When AlAuPCl (R3m) is calculated with PBE+D3(BJ), the cell volume per atom is 19.3 Å^3/atom.
When CsCl-type GaIr is calculated with SevenNet-0 (machine-learned potential), the enthalpy of formation is -0.41 eV per atom. Experimentally, it has a formation enthalpy of -86.6 kJ/mol (give or take 0.019, by direct synthesis calorimetry).
When SnSi3CGe3 (Pm) (ε_biax = +1% in the (001) plane) is calculated with GFN1-xTB (tight binding), the cell volume per atom is 20.4 Å^3/atom.
When Sn6N (P-31c) is calculated with GFN1-xTB (tight binding), the second-order elastic constant C44 is 78.86 GPa.